{"compound": "AlYO3", "space_group": "R32, rhombohedral", "system": "-3% [0001] uniaxial strain, lateral dimensions fixed", "method": "MACE-MPA-0+D3(BJ) (machine-learned potential)", "E_strain [meV/atom]": 7.722, "axial stress under uniaxial loading (tensile positive) [GPa]": -7.155}
{"compound": "TiSSe", "space_group": "P3m1", "system": "on the lattice of MoSSe", "method": "PBE+D3(BJ)", "average nearest-neighbor distance [Å]": 2.444, "mean Ti-site bond distance (CN = 6) [Å]": 2.459}
{"compound": "LiNbO2", "space_group": "P63/mmc", "system": "-2% biaxial strain in the (11-20) plane", "method": "optB88-vdW", "electron effective mass m* [mₑ]": 1.27}
{"compound": "GaYO3", "space_group": "R-3c, rhombohedral", "method": "HSE06@PBE", "calculated min. direct gap [eV]": 5.274}
{"compound": "A15 GaV3", "system": "under +3.38% shear between [110] and [001]", "method": "PBEsol", "density of states within about 0.2 eV of the Fermi energy [states/eV per atom]": 1.751, "E_strain [meV/atom]": 0.707, "σ_shear [GPa]": 0.641}
{"compound": "δ-TiN", "method": "TPSS", "remark": "without LO-TO splitting", "highest phonon wavenumber at q = 0 (without LO–TO splitting) [cm-1]": 542}
{"compound": "NbLaO4", "space_group": "Cmmm, orthorhombic", "method": "SevenNet-l3i5 (machine-learned potential)", "formation energy per atom [eV/atom]": -2.86}
{"compound": "SnSi2O6", "space_group": "C222, orthorhombic", "system": "+0.8% equibiaxial strain in (001)", "method": "rigid-ion Morse (force field)", "volume [Å^3/atom]": 16.9}
{"compound": "ordered PbHf0.5Ti0.5O3", "space_group": "Pmm2, orthorhombic", "method": "LDA", "calculated min. direct gap [eV]": 2.159}
{"compound": "Au", "space_group": "Fm-3m", "method": "rSCAN", "density of states within about 0.2 eV of the Fermi energy [states/eV per atom]": 0.270, "⟨vF⟩ [10⁵ m/s]": 14.27, "G_Hill [GPa]": 20.89, "E_Hill [GPa]": 59.99, "C11 [GPa]": 171.7, "C12 [GPa]": 147.3, "observed": "shear modulus 28.5 GPa (fcc), Young's modulus 80 GPa (fcc, 298 K), C11 186 GPa (single crystal, 298 K, adiabatic), C12 157 GPa (fcc, single crystal, 298 K)"}
{"compound": "Cu7InO4", "space_group": "R-3m, rhombohedral", "system": "at 4 GPa", "method": "PBE", "volume [Å^3/atom]": 13.7}
{"compound": "Ta2SiGe", "space_group": "Immm", "method": "r2SCAN", "cell length a [Å]": 3.591, "lattice parameter b [Å]": 4.755, "cell length c [Å]": 7.570, "D_calc [g/cm3]": 11.89, "average nearest-neighbor distance [Å]": 2.586}
{"compound": "ZnCd2NiMg2", "space_group": "F222, orthorhombic", "method": "r2SCAN", "volume [Å^3/atom]": 17.8}
{"compound": "Al3Cu2", "space_group": "P-3m1, trigonal", "system": "+1.6% equibiaxial strain in (0001)", "method": "PBEsol", "density of states within about 0.2 eV of the Fermi energy [states/eV per atom]": 0.276, "E_strain [meV/atom]": 5.775, "mean in-plane normal stress in the tension-positive convention [GPa]": 3.755}
{"compound": "ordered Sn0.125Ge0.875", "space_group": "Pmm2, orthorhombic", "system": "-1.6% equibiaxial strain in (001)", "method": "PET-OMat-S (machine-learned potential)", "volume [Å^3/atom]": 24.9}
{"compound": "Co3Ni4Ge4", "space_group": "P3m1", "system": "+0.5% biaxial strain in the (11-20) plane", "method": "PBEsol", "density of states within about 0.4 eV of the Fermi energy [states/eV per atom]": 0.843, "E_strain [meV/atom]": 0.489, "mean in-plane normal stress in the tension-positive convention [GPa]": 1.319}
{"compound": "Li2Si2O5", "space_group": "Ccc2, orthorhombic", "method": "HSE06@PBE", "calculated min. direct gap [eV]": 7.079}
{"compound": "W2TeO9", "space_group": "Cmmm, orthorhombic", "method": "PBEsol", "remark": "doubtful", "electron effective mass m* [mₑ]": 0.25}
{"compound": "ordered AlP0.75Sb0.25", "space_group": "R3m, rhombohedral", "system": "under uniaxial strain of -1% in the [0001] direction", "method": "PBE", "mean strain normal to the load axis [%]": 0.208}
{"compound": "Ag3ClBr2", "space_group": "P-3m1, trigonal", "method": "PBE", "G_Hill [GPa]": 7.81, "E_Hill [GPa]": 21.99, "C11 [GPa]": 50.08, "C12 [GPa]": 34.65, "C13 [GPa]": 34.74}
{"compound": "ordered Ga0.5Al0.5P0.25Sb0.75", "space_group": "Pm, monoclinic", "method": "PBEsol", "formation energy per atom [eV/atom]": -0.14}
{"compound": "ordered Mg0.5Hg0.5S", "space_group": "R3m, rhombohedral", "method": "PET-MAD-S 1.6 (machine-learned potential)", "G_Hill [GPa]": 16.20, "E_Hill [GPa]": 44.32, "C11 [GPa]": 83.35, "C12 [GPa]": 46.37, "C13 [GPa]": 39.27, "C33 [GPa]": 87.02}
{"compound": "B6AlSb7", "space_group": "Cm, monoclinic", "system": "under uniaxial strain of -1.2% in the [100] direction", "method": "PBE", "volume [Å^3/atom]": 19.8}
{"compound": "K2SnTe3", "space_group": "Cmce", "system": "-1.5% biaxial strain in the (010) plane", "method": "PBE+D3", "volume [Å^3/atom]": 36.0, "observed": "unstrained K2SnTe3 (Cmce): volume 36.01 Å³/atom (170 K, diffraction)"}
{"compound": "InBPAs", "space_group": "R3m, rhombohedral", "method": "r2SCAN", "compression modulus [GPa]": 84}
{"compound": "4H-ZnS", "space_group": "P6_3mc, hexagonal", "system": "+1.6% equibiaxial strain in (0001)", "method": "PBEsol", "E_strain [meV/atom]": 4.411, "mean in-plane normal stress in the tension-positive convention [GPa]": 2.412}
{"compound": "Zr2La2O7", "space_group": "Fd-3m, cubic", "system": "under uniaxial strain of +1% in the [111] direction", "method": "PBEsol", "cell length a [Å]": 10.76, "D_calc [g/cm3]": 6.111, "average nearest-neighbor distance [Å]": 2.160, "smallest first-neighbour distance of lanthanum [Å]": 2.325, "distance from lanthanum to the furthest atom in its first coordination sphere [Å]": 2.635, "mean strain normal to the load axis [%]": -0.267, "observed": "unstrained Zr2La2O7 (pyrochlore, Fd-3m): a = 10.868 Å (powder, XRD Rietveld refinement), density 6.05 g/cm³ (ceramic, theoretical X-ray density, XRD lattice constant)"}
{"compound": "Al2FeLa3O9", "space_group": "P4/mmm, tetragonal", "system": "-2% equibiaxial strain in (110)", "method": "SevenNet-0 (machine-learned potential)", "volume [Å^3/atom]": 11.2}
{"compound": "Hg3Pb3S3TeSe2", "space_group": "P31m, trigonal", "method": "AM05", "volume [Å^3/atom]": 31.8}
{"compound": "In6TeSSe4", "space_group": "Cm, monoclinic", "system": "-3.6% equibiaxial strain in (001)", "method": "PBE+D3(BJ)", "distance from sulfur to the furthest atom in its first coordination sphere [Å]": 2.578, "strain component in the direction normal to (001) [%]": 8.902}
{"compound": "Hf3CN2", "space_group": "P-3m1, trigonal", "system": "under uniaxial strain of -1% in the [0001] direction", "method": "LDA", "cell length a [Å]": 3.198, "cell length c [Å]": 7.708, "D_calc [g/cm3]": 13.99, "average nearest-neighbor distance [Å]": 2.235, "smallest first-neighbour distance of nitrogen [Å]": 2.226, "distance from nitrogen to the furthest atom in its first coordination sphere [Å]": 2.279}
{"compound": "TiSi2", "space_group": "Fm-3m, cubic", "method": "PW91", "density of states within about 0.2 eV of the Fermi energy [states/eV per atom]": 1.079, "⟨vF⟩ [10⁵ m/s]": 3.591}